[DFT (PBEsol)] W2Mo3, thin (100)-oriented layer, approximately 13 Å thick, {211} in cubic notation, with niobium replacing the outermost molybdenum: work function φ = 3.8 eV
[DFT (PBEsol)] TiIn in P-6m2, (11-20) surface, slab thickness = 4.6 Å: work function φ = 4.0 eV
[DFT (PBEsol)] Ti5Te2Se2 in C2/m, (110) surface, slab thickness = 6.7 Å: work function φ = 3.7 eV
[DFT (PBE)] L12 Fe3Pd in Pm-3m, (111) surface, 6.5 Å film: work function φ = 4.7 eV
[DFT (LDA)] TaWO4 in Cmmm, (010) surface, slab thickness = 14.2 Å: work function φ = 5.3 eV
[RPBE] MoSi2-type Ti2Zn in I4/mmm, (110) surface, slab thickness = 8.5 Å: work function φ = 3.3 eV
[DFT (PBEsol)] Cu2Al3, thin (0001)-oriented layer, thickness of about 10 Å, with substitution of the outermost Al by Co: work function φ = 4.4 eV
[DFT (PBE)] Ag in Fm-3m, (111) surface, slab thickness = 12.0 Å: work function φ = 4.5 eV [experiment: work function = 4.42 eV (single crystal, (111) face)]
[DFT (PBE)] PdAu in Pm-3m, (110) surface, slab thickness = 13.7 Å: work function φ = 5.3 eV
[DFT (LDA)] rutile VO2 in P42/mnm, (100) surface, 9.1 Å film: work function φ = 6.0 eV [experiment: VO2 (P21/c): work function = 4.81 eV]
[DFT (r2SCAN)] TaW, thin (100)-oriented layer, thickness of about 11 Å, with substitution of the outermost W by Nb: work function φ = 3.9 eV
[r2SCAN+rVV10] VWCN in R3m, (11-20) surface, slab thickness = 4.5 Å: work function φ = 4.7 eV
[DFT (PBE)] Sr4As2O in I4/mmm, (100) surface, 12.2 Å film: work function φ = 2.8 eV
[DFT (PBEsol)] Ta3CN2 in Amm2, (010) surface, slab thickness = 9.2 Å: work function φ = 4.5 eV
[rVV10] VMoO5 in P4/n, sheet, 2 layers: work function φ = 6.0 eV
[DFT (LDA)] HfGe2 in Cmcm, (001) surface, 5.6 Å film: work function φ = 4.5 eV
[RPBE] CaMnSi in P4/nmm, (100) surface, slab thickness = 7.9 Å: work function φ = 2.6 eV
[DFT (PBE)] fcc Cu, (111) surface, slab thickness = 22.6 Å: work function φ = 4.9 eV [experiment: work function = 4.94 eV (fcc, single crystal, (111) face, photoemission)]
[DFT (PBEsol)] PdPtSn8 in C222, (100) surface, slab thickness = 12.9 Å: work function φ = 4.3 eV
[DFT (PBEsol)] Ta2NbTe6 in C2/m, (010) surface, slab thickness = 7.2 Å: work function φ = 5.0 eV
[DFT (r2SCAN)] alpha-Tb, (0001) surface, slab thickness = 5.6 Å: work function φ = 3.7 eV [experiment: Tb (hcp, P63/mmc): work function = 3.09 eV (photoelectric)]
[DFT (PBEsol)] orthorhombic PtGe, (010) surface, slab thickness = 7.4 Å: work function φ = 4.8 eV
[DFT (PBE)] 2H-TaS2, two-dimensional structure, 3 layers thick: work function φ = 6.0 eV [experiment: TaS2 (P63/mmc): work function = 5.6 eV]
[DFT (r2SCAN)] Cr, (111) film, about 7 Å thick, with V for the outermost Cr: work function φ = 3.8 eV